Calculated properties

* RuNi₂Cu₂ (space group C2/m), under biaxial strain of -1.5% in the (100) plane: PBEsol magnetization M 0.37 μB per atom
* Bi₂S₃, two-dimensional crystal, same cell size and shape as Bi₂Se₃: PBE avg. NN distance rNN 2.824 Å, vertical height h between the lowest and highest atoms 6.401 Å, mean radius of the first coordination shell around the sulfur site 2.901 Å
* ZnGaAlSe₄ (space group I4̄), at a pressure of 2 GPa: PET-OMat-S+D3(BJ) (machine-learned potential) mean atomic volume 22.7 Å3/atom
* TiTaRu2 (space group P4/mmm): PET-OMat-S (machine-learned potential) Hill-averaged shear modulus GH 73.68 GPa, Young's modulus E in the Hill approximation 199.3 GPa, elastic modulus C11 327.2 GPa, elastic modulus C12 153.8 GPa, elastic modulus C13 194.4 GPa, elastic modulus C33 288.6 GPa
* body-centered cubic Rb: SevenNet-l3i5 (machine-learned potential) total-energy difference E − E_I41/amd 0.000 meV per atom
* beta-MgCl₂ (space group P3̄m1), under biaxial strain of +1.5% in the (0001) plane: LDA (remark: without LO-TO splitting) highest optical phonon frequency at Γ 343 cm^-1
* hexagonal diamond Si (space group P6₃/mmc): LDA calculated bandgap energy 0.27 eV; vs expt.: band gap = 1.2 eV (4-layer polytype, optical transmission)
* Mo₂S₂SeTe (space group P3m1), +2% [112̄0] uniaxial strain, lateral dimensions fixed: HSE06 calculated direct band gap 0.784 eV